double perovskite LiNd2O6Os
functional: DFT-HSE06
high-frequency dielectric constant: 4.65
optical index n: 2.16
Δn: 0.061
R (below E_g): 0.134
high-frequency polarizability α_∞: 15.9 Å³ per formula unit

BiCa4NTe (Cmcm)
functional: DFT-HSE06
high-frequency dielectric constant: 7.38
optical index n: 2.72
Δn: 0.087
R (below E_g): 0.213
high-frequency polarizability α_∞: 29.8 Å³ per formula unit

α-N2SZr2
functional: DFT-HSE06
high-frequency dielectric constant: 7.96
optical index n: 2.82
Δn: 0.015
R (below E_g): 0.227
high-frequency polarizability α_∞: 12.2 Å³ per formula unit

ZrGeO4 (I41/a)
functional: DFT-r2SCAN
high-frequency dielectric constant: 4.53
ionic contribution to the dielectric constant: 12.6
optical index n: 2.13
Δn: 0.058
R (below E_g): 0.130
high-frequency polarizability α_∞: 8.12 Å³ per formula unit

HNaO4SiZn (P2_12_12_1)
functional: DFT-r2SCAN
high-frequency dielectric constant: 2.61
ionic contribution to the dielectric constant: 4.31
optical index n: 1.62
Δn: 0.028
R (below E_g): 0.055
high-frequency polarizability α_∞: 7.67 Å³ per formula unit

CoF4Sr (I4_1/a)
functional: DFT-HSE06
high-frequency dielectric constant: 2.20
optical index n: 1.48
Δn: 0.002
R (below E_g): 0.038
high-frequency polarizability α_∞: 5.87 Å³ per formula unit
measured: CoF4Sr (phase not stated): refractive index 1.492 (at 589 nm, middle principal value)

low-temperature 2H-BaMnO3
functional: DFT-HSE06
high-frequency dielectric constant: 4.53
optical index n: 2.13
Δn: 0.494
R (below E_g): 0.130
high-frequency polarizability α_∞: 8.89 Å³ per formula unit

PbZrO3 (P4mm)
functional: DFT-HSE06
high-frequency dielectric constant: 5.21
optical index n: 2.28
Δn: 0.056
R (below E_g): 0.153
high-frequency polarizability α_∞: 10.2 Å³ per formula unit
measured: PbZrO3 (Pbam): electronic permittivity 4.8, refractive index 2.18 (at 589 nm, middle principal value)

BaF9Fe2Na (P2_1/c)
functional: DFT-HSE06
high-frequency dielectric constant: 2.36
optical index n: 1.54
Δn: 0.015
R (below E_g): 0.045
high-frequency polarizability α_∞: 13.0 Å³ per formula unit

As2In2O7Sr (R32)
functional: DFT-HSE06
high-frequency dielectric constant: 2.98
optical index n: 1.73
Δn: 0.096
R (below E_g): 0.071
high-frequency polarizability α_∞: 21.4 Å³ per formula unit

Ag2CuF6 (P2_1/c)
functional: PBEsol+U
high-frequency dielectric constant: 3.96
ionic contribution to the dielectric constant: 3.05
optical index n: 1.99
Δn: 0.362
R (below E_g): 0.110
high-frequency polarizability α_∞: 14.6 Å³ per formula unit

CaInGaF6 (P312)
functional: DFT-HSE06
high-frequency dielectric constant: 2.32
optical index n: 1.52
Δn: 0.006
R (below E_g): 0.043
high-frequency polarizability α_∞: 11.4 Å³ per formula unit

CuMg2O3 (C2/m)
functional: r²SCAN and HSE06
high-frequency dielectric constant: 3.86
ionic contribution to the dielectric constant: 8.86
optical index n: 1.97
Δn: 0.267
R (below E_g): 0.106
high-frequency polarizability α_∞: 6.61 Å³ per formula unit

PbS (Cmcm)
functional: r²SCAN and r²SCAN+rVV10
high-frequency dielectric constant: 12.1
optical index n: 3.48
Δn: 0.662
R (below E_g): 0.306
high-frequency polarizability α_∞: 9.70 Å³ per formula unit
highest polar LO phonon frequency: 269 1/cm
measured: PbS (Fm-3m): electronic permittivity 17 (infrared refractive index), refractive index 4 (at 1000 nm); PbS (phase not stated): zone-centre LO phonon 26.3 meV (4.2 K, tunnel diode conductance)

CaIn2O4 (Fd-3m)
functional: DFT-HSE06
high-frequency dielectric constant: 3.51
optical index n: 1.87
Δn: 0.000
R (below E_g): 0.092
high-frequency polarizability α_∞: 10.9 Å³ per formula unit

CuNi2AsO6 (R3)
functional: r²SCAN+U and HSE06
high-frequency dielectric constant: 9.86
ionic contribution to the dielectric constant: 8.67
optical index n: 3.14
Δn: 0.297
R (below E_g): 0.267
high-frequency polarizability α_∞: 17.1 Å³ per formula unit

LiN2U (I4_1/amd)
functional: r²SCAN and HSE06
high-frequency dielectric constant: 7.62
ionic contribution to the dielectric constant: 19.0
optical index n: 2.76
Δn: 0.029
R (below E_g): 0.219
high-frequency polarizability α_∞: 8.78 Å³ per formula unit

Ba2Se2Te (I4/mmm)
functional: r²SCAN and r²SCAN+rVV10
high-frequency dielectric constant: 6.67
ionic contribution to the dielectric constant: 10.4
optical index n: 2.58
Δn: 0.754
R (below E_g): 0.195
high-frequency polarizability α_∞: 26.6 Å³ per formula unit

K2P2S7Sm (C2)
functional: DFT-HSE06
high-frequency dielectric constant: 3.97
optical index n: 1.99
Δn: 0.270
R (below E_g): 0.110
high-frequency polarizability α_∞: 37.1 Å³ per formula unit

Sb2Te3 (P-3m1)
functional: r²SCAN and r²SCAN+rVV10
high-frequency dielectric constant: 29.4
ionic contribution to the dielectric constant: 67.7
optical index n: 5.42
Δn: 1.737
R (below E_g): 0.474
high-frequency polarizability α_∞: 36.0 Å³ per formula unit
measured: Sb2Te3 (R-3m): electronic permittivity 51 (in the basal plane, 300 K, infrared reflectance); Sb2Te3 (trigonal, R-3m): refractive index 9

Bi2F12Zn (P-1)
functional: r²SCAN and r²SCAN+rVV10
high-frequency dielectric constant: 2.68
ionic contribution to the dielectric constant: 3.83
optical index n: 1.64
Δn: 0.011
R (below E_g): 0.058
high-frequency polarizability α_∞: 17.1 Å³ per formula unit

HfMnO6Sr2 (C2/m)
functional: r²SCAN+U and HSE06
high-frequency dielectric constant: 4.90
ionic contribution to the dielectric constant: 20.6
optical index n: 2.21
Δn: 0.006
R (below E_g): 0.142
high-frequency polarizability α_∞: 16.5 Å³ per formula unit

BiZn2VO6 (P-1)
functional: DFT-HSE06
high-frequency dielectric constant: 4.29
optical index n: 2.07
Δn: 0.067
R (below E_g): 0.122
high-frequency polarizability α_∞: 16.2 Å³ per formula unit

orthorhombic BaBr2 (Pnma)
functional: r²SCAN and r²SCAN+rVV10
high-frequency dielectric constant: 3.49
ionic contribution to the dielectric constant: 5.88
optical index n: 1.87
Δn: 0.013
R (below E_g): 0.091
high-frequency polarizability α_∞: 10.9 Å³ per formula unit
measured: refractive index 1.75 (at 589 nm, 298 K)